Calculated properties

ThCr2Si2-type GdIr2Si2
functional: DFT-LDA
density of states N(E) averaged over approximately EF ± 0.4 eV: 0.331 states/eV per atom
largest local magnetic moment (spin contribution): 7.152 Bohr magnetons

MgYZn2In (space group I-4m2)
functional: GGA-PBEsol
density of states N(E) averaged over approximately EF ± 0.2 eV: 0.484 states/eV per atom
G_VRH: 33.45 GPa
Young's modulus E in the Hill approximation: 86.40 GPa
stiffness matrix element C11: 96.81 GPa
stiffness matrix element C12: 52.66 GPa
stiffness matrix element C13: 53.25 GPa

CaTiO3 (space group R-3)
functional: SOGGA
mean atomic volume: 11.9 Å³/atom
lab value: CaTiO3 (Pnma): volume = 11.18 Å³/atom (298 K, diffraction)

In3Al2AsSb4 (space group R3m), +2% biaxial strain in the (10-10) plane
functional: SevenNet-0 (machine-learned potential)
min. optical phonon freq. at Γ (imag. as negative): 25.13 cm-1

LaAlSeS (space group Pm, monoclinic)
functional: HSE
remark: doubtful: it includes the strain energy of another functional's geometry
ΔH_mix relative to LaAlSe2 (P21/m) and LaAlS2 (P21/m): 14.05 meV per atom

Au2InSn (space group I-4m2, tetragonal)
functional: DFT-LDA
density of states N(E) averaged over approximately EF ± 0.2 eV: 0.347 states/eV per atom
mean Fermi velocity ⟨vF⟩: 10.10 10⁵ m/s

Y2SnSe4 (space group C2/m, monoclinic)
functional: MACE-MPA-0 (machine-learned potential)
G_VRH: 18.67 GPa
Young's modulus E in the Hill approximation: 48.77 GPa
Poisson's ratio (Hill): 0.306
vL (polycrystal): 3.723 km/s
transverse wave speed cT in a polycrystalline solid: 1.968 km/s
Debye characteristic temperature from elastic data: 210.5 K

HfZrSnC (space group P-3m1, trigonal)
functional: HSE
ΔHf: -0.90 eV atom⁻¹